DFT results

crystal  functional  formation energy [eV atom⁻¹]  measured
L12 YAl₃  r2SCAN meta-GGA  -0.4  YAl3 (P63/mmc): formation enthalpy -0.481 eV per atom (give or take 0.019, at 298 K, by high-temperature Calvet calorimetry)